First-principles data

[r2SCAN meta-GGA] Ta4Nb3Co6 [R-3m]: average volume per atom = 14.2 A^3/atom
[r2SCAN meta-GGA] quaternary Heusler VFeCoAl [F-43m]: average volume per atom = 11.8 A^3/atom
[r2SCAN meta-GGA] magnesium germanium nitride [Cm, monoclinic]: average volume per atom = 11.8 A^3/atom
[r2SCAN+rVV10] Rb2Y2ZrS6 [C2/m, monoclinic]: average volume per atom = 28.0 A^3/atom
[r2SCAN meta-GGA] ordered RhIn0.2Al0.8 [P4/mmm, tetragonal]: average volume per atom = 13.9 A^3/atom
[r2SCAN meta-GGA] MnPd10 [C2/m, monoclinic]: average volume per atom = 14.9 A^3/atom
[r2SCAN meta-GGA] Tm6RuO12 [R-3, rhombohedral]: average volume per atom = 12.7 A^3/atom
[r2SCAN meta-GGA] Au5In2 [C2/m, monoclinic]: average volume per atom = 19.5 A^3/atom
[r2SCAN meta-GGA] La8Ir3 [R-3]: average volume per atom = 33.2 A^3/atom
[r2SCAN+rVV10] C9H8BrNO2 [P-1]: average volume per atom = 10.0 A^3/atom [expt.: volume 11.08 Å³/atom (296 K, diffraction)]
[r2SCAN+rVV10] Cs4Pr6C2I13 [I4_1/amd, tetragonal]: average volume per atom = 40.9 A^3/atom
[r2SCAN meta-GGA] MgMnRhCu [I-4m2, tetragonal]: average volume per atom = 14.1 A^3/atom
[r2SCAN meta-GGA] Ba2AuAl3 [Fmmm]: average volume per atom = 30.5 A^3/atom
[r2SCAN meta-GGA] BaCu2As2 [P4/nmm, tetragonal]: average volume per atom = 19.9 A^3/atom
[r2SCAN meta-GGA] Ni9GaSn2 [P4/mmm]: average volume per atom = 12.1 A^3/atom
[r2SCAN meta-GGA] Ba2MgGa3Sn4 [P-4m2, tetragonal]: average volume per atom = 27.9 A^3/atom
[r2SCAN meta-GGA] Sn(SO4)2 [P21/c]: average volume per atom = 13.2 A^3/atom
[r2SCAN meta-GGA] zirconium [P6_3/mmc, hexagonal]: average volume per atom = 23.5 A^3/atom [expt.: Zr (Im-3m): volume 23.72 Å³/atom (diffraction)]
[r2SCAN+rVV10] Pr10C4Br15 [P-1]: average volume per atom = 29.6 A^3/atom
[r2SCAN+rVV10] Rb3La2YS6 [C2/m]: average volume per atom = 29.2 A^3/atom
[r2SCAN meta-GGA] ordered AuGa0.5Al1.5 [P-4m2, tetragonal]: average volume per atom = 18.1 A^3/atom
[r2SCAN meta-GGA] ordered Ag2Te0.5S0.5 [C2/c, monoclinic]: average volume per atom = 22.6 A^3/atom
[r2SCAN meta-GGA] SrZnGa2Sn [Imm2]: average volume per atom = 22.7 A^3/atom
[r2SCAN meta-GGA] Sr2PdAg3Zn4 [P-4m2]: average volume per atom = 21.2 A^3/atom